DFT (LDA) predicts that hexagonal BaLiSb (space group P6₃/mmc) has a wavenumber of the lowest-lying optical phonon at the Brillouin zone centre (negative if imaginary) of 70.24 cm^-1.

DFT-r2SCAN predicts that Hf2InC MAX phase (space group P63/mmc) (at 12 GPa) has an electrical resistivity at 300 K of 11.0 μΩ·cm. In experiments on Hf2InC (P63/mmc) at ambient pressure, the resistivity is 19 μΩ cm (300 K).

PBEsol+DMFT predicts that tetragonal B₂Co₂La (space group I4/mmm) ((001) plane strained biaxially by -2%) has a maximum PM-phase persistent d-shell moment of 0.074 Bohr magnetons, a highest instantaneous on-site magnetic moment of the d electrons of 1.413 Bohr magnetons and an effective mass enhancement of 1.155.

DFT-r2SCAN predicts that trigonal Al₂LaMgZn₂ (space group P3̄m1) has a density of electronic states g(E) within roughly 0.2 eV on either side of the Fermi level of 0.415 states/eV per atom, an orientationally averaged unscreened plasma frequency of 4.257 eV, an ω_p (basal plane) of 4.165 eV, an intraband plasma frequency ω_p (E ∥ c) of 4.435 eV, a ρ_0λ averaged over transport directions of 17.02 10⁻¹⁶ Ω m² and a bulk resistivity × MFP, basal plane of 17.83 10⁻¹⁶ Ω m².

DFT-r2SCAN gives monoclinic lanthanum aluminate (LaAlO₃) (space group P2₁/m) a cell volume per atom of 14.0 Å³/atom. When LaAlO3 (Pm-3m) is measured, the volume is 11.11 Å³/atom (diffraction).

DFT (LDA) gives triclinic AsGaSSe₃ (space group P1) (remark: doubtful: it relaxed to a cell whose proportions differ from the given one's by over 8%) an electron band mass of 0.52 m_0.

HISS gives Mg3ZnO2S2 (space group Pmm2) a maximum zone-centre vibrational frequency of the computational cell of 616.8 cm^-1.

rVV10 predicts that monoclinic zirconium trisulfide (ZrS₃) (space group P2₁/m) (under uniaxial strain of +1% in the [100] direction) has a wavenumber of the lowest-lying optical phonon at the Brillouin zone centre (negative if imaginary) of 78.78 cm^-1.

HISS+SOC predicts that MoCo2 (space group Cmcm) has a density of electronic states g(E) within roughly 0.2 eV on either side of the Fermi level of 0.473 states/eV per atom.

PET-OMAD-S (machine-learned potential) predicts that Cu6ZnAl (space group P-6m2) has an elastic stiffness constant C44 of 46.04 GPa, a Voigt-Reuss-Hill Poisson ratio ν_VRH of 0.328, a longitudinal wave velocity of the polycrystalline aggregate of 5.027 km/s, a transverse elastic wave velocity in the polycrystal of 2.542 km/s and a Debye characteristic temperature from elastic data of 372.0 K.

SevenNet-l3i5 (machine-learned potential) gives tetragonal Al₃NiRu₂ (space group P4/mmm) a wavenumber of the lowest-lying optical phonon at the Brillouin zone centre (negative if imaginary) of 90.63 cm^-1.

GW (G0W0@r²SCAN) gives zinc-blende ZnS (space group F4̄3m) a calculated E_g of 3.60 eV. As measured, ZnS (F-43m) has a band gap of 3.67 eV (cubic, 298 K).

DFT-PBEsol gives Cd4SnSe5 (space group I4/mmm) an elastic stiffness constant C33 of 128.3 GPa, an elastic stiffness constant C44 of 24.96 GPa, a Voigt-Reuss-Hill Poisson ratio ν_VRH of 0.309, a longitudinal wave velocity of the polycrystalline aggregate of 3.913 km/s, a transverse elastic wave velocity in the polycrystal of 2.056 km/s and a Debye characteristic temperature from elastic data of 240.7 K.

DFT-PBEsol predicts that rhombohedral AlO₄ScZn (space group R3m) has a cell volume per atom of 10.7 Å³/atom.

DFT-HSE06 gives tetragonal NbPd₂Zr₃ (space group P4/mmm) a wavenumber of the lowest-lying optical phonon at the Brillouin zone centre (negative if imaginary) of 66.66 cm^-1.

DFT-HSE06 predicts that tetragonal AlNiP (space group P4/nmm) has a density of electronic states g(E) within roughly 0.2 eV on either side of the Fermi level of 0.073 states/eV per atom, a polycrystalline shear modulus in the Voigt-Reuss-Hill approximation of 42.05 GPa, an E_VRH of 115.2 GPa, an elastic stiffness constant C11 of 226.5 GPa, an elastic stiffness constant C12 of 57.00 GPa and an elastic stiffness constant C13 of 127.6 GPa.